Compound & Space group & System & Theory & Remark & Result & expt. \\
\hline
ZrSnS4 & - & sheet, +3% uniaxial strain in its plane, at right angles to a shortest lattice vector & PBE & without LO-TO splitting & maximum zone-center phonon frequency (no LO-TO splitting) 327 cm^-1 & - \\
Zr2SiPb & No. 31 & - & PBEsol & - & crystallographic density Dx 8.410 g/cm3; average distance from each atom to its closest neighbor 2.739 Å; lattice constant a 3.943 Å; cell parameter along the b axis 7.401 Å; length of lattice vector c 5.652 Å; average of the 9 shortest interatomic distances from the Pb site 2.936 Å & - \\
GeSi5 & No. 119 & at 1 GPa & PBEsol & - & lowest optical phonon frequency at Γ (imaginary shown as negative) 105.7 cm^-1 & - \\
rhombohedral barium titanate & No. 160 & under uniaxial strain of -3.6% in the [1-100] direction & LDA & - & theoretical smallest direct gap 2.984 eV & unstrained BaTiO3 (tetragonal, P4mm): smallest direct gap 3.05 eV (single crystal, 298 K, from k^2 extrapolation, optical absorption edge) \\
Co2MnGe & No. 225 & - & PBEsol & doubtful & electronic density of states near the Fermi level (within about 0.2 eV) 0.314 states/eV per atom; average Fermi velocity 5.157 10⁵ m/s; largest local spin magnetic moment μ_spin 2.995 μB & ordered moment 3.25 μB (for Mn, XMCD) \\
TiHfN & No. 65 & under uniaxial strain of +3.6% in the [001] direction & PET-OMat-S (machine-learned potential) & - & strain energy 18.18 meV/atom; axial stress under uniaxial loading (tensile positive) 11.30 GPa & - \\
NbMnP2 & No. 164 & - & vdW-DF-cx & - & electronic density of states near the Fermi level (within about 0.2 eV) 0.582 states/eV per atom; average Fermi velocity 2.996 10⁵ m/s; spin polarization near the Fermi level -10.16 %; largest local spin magnetic moment μ_spin 1.957 μB & - \\
SnSiO4 & No. 3 & under uniaxial strain of +1% in the [010] direction & mBJ & - & electron band mass 0.66 mₑ & - \\
GeSi3C4 & P3m1 & -0.75% biaxial strain in the (0001) plane & GFN1-xTB (tight binding) & - & strain energy 1.930 meV/atom; average in-plane normal stress (+ tensile, − compressive) -3.602 GPa & - \\
wurtzite zinc sulfide & No. 186 & - & Stillinger-Weber (force field) & - & modulus of rigidity (Hill average) 22.24 GPa; aggregate Young's modulus Y (VRH) 61.03 GPa; elastic stiffness constant C11 111.2 GPa; elastic stiffness constant C12 64.92 GPa; elastic stiffness constant C13 63.10 GPa; elastic stiffness constant C33 111.3 GPa & shear modulus 33.3 GPa (single crystal), Young's modulus 87.3 GPa (single crystal), C11 122 GPa (single crystal, ultrasonic), C12 66.3 GPa, C13 45 GPa (wurtzite (2H), single crystal, 298 K), C33 140.8 GPa \\
CuInO2 (copper indium oxide) & No. 156 & at 4 GPa & RPBE+D3 & - & electronic density of states near the Fermi level (within about 0.2 eV) 0.423 states/eV per atom; average Fermi velocity 1.936 10⁵ m/s & - \\
NbGaPb2O6 & No. 38 & - & PBE & - & E_f -1.82 eV per atom & - \\
SnPbSTe & No. 160 & biaxially strained by +1.2% in the (11-20) plane & PBE & - & strain energy 1.222 meV/atom; average in-plane normal stress (+ tensile, − compressive) 0.647 GPa & - \\
AlGaAs2 & No. 156 & +3.6% (0001) biaxial strain, out-of-plane dimension fixed & LAK & - & theoretical Eg 1.11 eV & - \\
ScLaGe & No. 139 & - & r2SCAN & - & lowest optical phonon frequency at Γ (imaginary shown as negative) 75.97 cm^-1 & - \\
B2 TiRu & Pm-3m & +2% uniaxial strain along [001] & SevenNet-l3i5 (machine-learned potential) & without LO-TO splitting & maximum zone-center phonon frequency (no LO-TO splitting) 150 cm^-1 & - \\
TiZrBa2O6 & No. 38 & biaxially strained by -1.5% in the (001) plane & HSE06 & - & theoretical smallest direct gap 4.656 eV & - \\
Zr3HfO8 & No. 115 & biaxially strained by -0.8% in the (001) plane & r2SCAN & - & strain energy 2.909 meV/atom; average in-plane normal stress (+ tensile, − compressive) -4.861 GPa & - \\
rutile SnO2 & P42/mnm & -0.75% biaxial strain in the (110) plane & PET-MAD-S 1.6+D3(BJ) (machine-learned potential) & - & lowest optical phonon frequency at Γ (imaginary shown as negative) 97.56 cm^-1 & - \\
Bi2Br3I3 & - & sheet, +4.8% in-plane uniaxial strain perpendicular to the shortest lattice vector, other dimensions fixed & PBE & - & average distance from each atom to its closest neighbor 2.978 Å; vertical height h between the lowest and highest atoms 3.714 Å; minimum first-shell distance around Br 2.896 Å; d_max from Br to its first coordination shell 2.961 Å & - \\
RuCa2H6 & No. 225 & - & PBE & - & Poisson's ratio (Hill) 0.210; speed of sound (longitudinal, polycrystalline) 5.824 km s⁻¹; S-wave velocity of the polycrystalline material 3.527 km s⁻¹; elastic-constant Debye temperature TD 530.9 K & - \\
PdSe (palladium(II) selenide) & No. 216 & - & SCAN & doubtful: it includes the strain energy of another functional's geometry & ΔE relative to P42/m 285.6 meV/atom & - \\
Fe2CoPd & P4/mmm & -3% biaxial strain in the (001) plane & PBE & - & lowest optical phonon frequency at Γ (imaginary shown as negative) 110.1 cm^-1 & - \\
Ni3CoSi8 & No. 65 & under uniaxial strain of -2% in the [001] direction & PBE & - & electronic density of states near the Fermi level (within about 0.4 eV) 0.216 states/eV per atom; strain energy 3.209 meV/atom; axial stress under uniaxial loading (tensile positive) -3.858 GPa & - \\
CuInH2O2 & No. 115 & - & PBE & - & lattice constant a 4.850 Å; length of lattice vector c 2.888 Å; crystallographic density Dx 5.191 g/cm3; average distance from each atom to its closest neighbor 1.467 Å; minimum first-shell distance around In 2.431 Å; d_max from In to its first coordination shell 2.981 Å & - \\
CuRu2Ti & No. 123 & - & optB86b-vdW & doubtful: it includes the strain energy of another functional's geometry & E_f -0.13 eV per atom & - \\
CuSbTe2 (copper antimony ditelluride) & No. 166 & - & r2SCAN+D3(BJ)-ATM+SOC & - & electronic density of states near the Fermi level (within about 0.2 eV) 0.330 states/eV per atom; average Fermi velocity 8.403 10⁵ m/s & - \\
ZnMgO2 & No. 156 & biaxially strained by -1% in the (0001) plane & PBEsol+D3 & - & volume per atom 11.7 A^3/atom & - \\
Al4P3As & No. 38 & biaxially strained by +1% in the (001) plane & PBE & - & hole effective mass (harmonic mean over directions) 0.305 mₑ; strain energy 1.568 meV/atom; average in-plane normal stress (+ tensile, − compressive) 1.184 GPa & - \\
Fe4TaSc & No. 164 & - & PBE & - & volume per atom 13.6 A^3/atom & - \\
Hf4S5TeSe2 & No. 8 & - & PET-MAD-S 1.6 (machine-learned potential) & - & bulk modulus B0 45 GPa & - \\
Pd3Cd7 & Im-3m & - & vdW-DF-C09 & - & electronic density of states near the Fermi level (within about 0.4 eV) 0.379 states/eV per atom & - \\